Calculated properties

α-cadmium diphosphide, temperature: 300 by r²SCAN+rVV10 -> lattice thermal conductivity κ_L in the c direction at 300 K from the phonon BTE with the r2SCAN functional 9.67 W m-1 K-1 [observed: CdP2 (P43212): thermal conductivity 15 W/(m K) (single crystal, 300 K)]
Cd3Se4 [P-421m], gap: HSE06, wavelength: 193, period: 100, width: 30, height: 150 by r²SCAN+D4 with the gap of HSE06, with independent particles -> thin-film refractive index (n) at λ = 193 nm 2.02, film extinction coefficient at 193 nm 1.65
anatase titanium dioxide [I41/amd] by optB86b-vdW -> density 3.86 g/cm3 [observed: density 3.895 g/cm³ (anatase, from unit cell)]
ScRhO3 [R3c], temperature: 300, grain: 20 by r2SCAN -> highest principal lattice thermal conductivity (LTC) at 300 K from an r2SCAN phonon BTE calculation 29.61 W m-1 K-1, average LTC at 300 K excluding isotope scattering, from r2SCAN Boltzmann transport calculations 25.16 W m-1 K-1, four-phonon contribution to the total scattering rate of heat-carrying phonons at 300 K (BTE, r2SCAN) 2.6 %, phonon MFP at 50% of cumulative κ_L at 300 K from the Boltzmann transport equation with r2SCAN 65.1 nm, lattice contribution to the thermal conductivity along a at 300 K (Boltzmann transport, r2SCAN functional) 22.92 W m-1 K-1, component of the lattice thermal conductivity tensor along b at 300 K (DFT-r2SCAN, BTE) 22.92 W m-1 K-1